DFT results

At the HSE level, Ba₂ZrTiO₆ (space group Fm-3m) (+1% uniaxial strain along [001]) shows a theoretical smallest valence-to-conduction band gap at the same k-point of 3.910 eV.
According to PBE+D3(BJ), rutile GeO₂ (space group P4₂/mnm) (at 8 GPa) has a theoretical smallest valence-to-conduction band gap at the same k-point of 1.796 eV. Measurements on GeO2 (rutile, P42/mnm) at ambient pressure find a band gap of 4.68 eV.
According to optB88-vdW, In₂GaAlS₅O (space group Cm) (-3.6% uniaxial strain along [010], other dimensions held) has a theoretical smallest valence-to-conduction band gap at the same k-point of 0.509 eV.
According to HSEsol, K₂BiSbF₁₂ (space group Cmmm) (+3% uniaxial strain along [100]) has a theoretical smallest valence-to-conduction band gap at the same k-point of 5.289 eV.
According to PBE+D3, Ga₄AlAs₅ (space group Imm2) (-2.25% uniaxial strain along [100]) has a theoretical smallest valence-to-conduction band gap at the same k-point of 0.565 eV. Experimentally, Al0.2Ga0.8As (alloy, F-43m) has a band gap of 1.76 eV (film, low temperature, -400 mV bias, photocurrent onset).
According to GLLB-SC, a sheet of AsSbSTe2 (+2% biaxial strain in its plane) has a theoretical smallest valence-to-conduction band gap at the same k-point of 1.367 eV.
At the GGA-PBE level, AlH₃ (space group R-3c) (-2% uniaxial strain along [0001]) shows a theoretical smallest valence-to-conduction band gap at the same k-point of 2.439 eV. Experiment gives unstrained AlH3 (R-3c) an optical gap of 3.72 eV (powder, UV-vis diffuse reflectance absorption edge).
According to r²SCANh, YScO₃ (space group R-3c) has a theoretical smallest valence-to-conduction band gap at the same k-point of 5.330 eV.